First-principles data

compound	space group	case	method	remark	result	observed
Sn7ZnO8	Cm	+2% uniaxial strain along [100]	rev-vdW-DF2	-	largest Sn–ligand distance in the first coordination shell 2.392 Å; average transverse strain -0.466 %	-
Sc₂AlGaO₆	R3	(0001) plane strained biaxially by +1.2%	SevenNet-l3i5 (machine-learned potential)	-	energy difference ΔE with respect to the unstrained lattice 3.719 meV atom⁻¹; average in-plane stress (tensile positive) 4.673 GPa	-
Ga₂SeS	P6̄m2	-1% strain applied along the [11̄00] axis	PBE+D3(BJ)	-	hole conductivity effective mass (directional harmonic mean) 0.306 mₑ; energy difference ΔE with respect to the unstrained lattice 0.752 meV atom⁻¹; uniaxial stress (+ tensile, − compressive) -0.932 GPa	-
RbKFeO₂	P2₁2₁2₁	-	PBE+U	-	cell parameter a 5.495 Å; b lattice parameter 7.027 Å; lattice constant c 12.76 Å	-
BaVSe₃	P6₃/mmc	magnetic ordering: ferromagnetic	DFT-PBEsol	-	magnetic moment per atom 0.16 Bohr magnetons per atom	-
cubic Laves phase lanthanum dialuminide	Fd3̄m	-	DFT-PBE	without LO-TO splitting	highest optical phonon frequency at Γ 297 cm-1	-
Ag2NiSn	Fm-3m	-	DFT-PBE	-	E_form 0.17 eV/atom	-
RuIrCo	Imm2	-	DFT-PBE	-	mean atomic volume 13.0 Å³ per atom	-
YCoGa₅	P4/mmm	-	DFT-PBE	-	cell parameter a 4.229 Å; lattice constant c 6.834 Å; density 6.747 g/cm3; mean nearest-neighbour distance 2.623 Å; d_min(Co–first shell) 2.476 Å; largest Co–ligand distance in the first coordination shell 2.476 Å	a = 4.218, c = 6.805 Å (HoCoGa5 type)
SnSi₃C₂Ge₂	Pm	at 20 GPa	DFT (r2SCAN)	-	mean atomic volume 13.6 Å³ per atom	-
AgMnNiF₆	P4₂nm	-	PBE+U	-	cell parameter a 4.917 Å; lattice constant c 9.941 Å	-
Ba₄Mg₂In₂Si₃Ge	Fmm2	+1% strain applied along the [001] axis	optB88-vdW	-	density of electronic states g(E) within roughly 0.4 eV on either side of the Fermi level 0.454 states/eV per atom	-
nickel disilicide	Fm3̄m	+1% strain applied along the [111] axis	GFN1-xTB (tight binding)	-	mean atomic volume 15.0 Å³ per atom	unstrained NiSi2 (Fm-3m): volume 13.17 Å³/atom (diffraction)
Bi4PO4Cl	C2/m	-	DFT-PBE	-	d_min(Bi–first shell) 2.213 Å; largest Bi–ligand distance in the first coordination shell 2.461 Å	-
calcite-type InBO3	R-3c	-	DFT-PBEsol	-	electron effective mass m* 0.43 mₑ	-
Ti₂ZrMoSi₄	Pm	+1.2% strain applied along the [100] axis	MACE-MPA-0 (machine-learned potential)	-	energy difference ΔE with respect to the unstrained lattice 1.581 meV atom⁻¹; uniaxial stress (+ tensile, − compressive) 2.776 GPa	-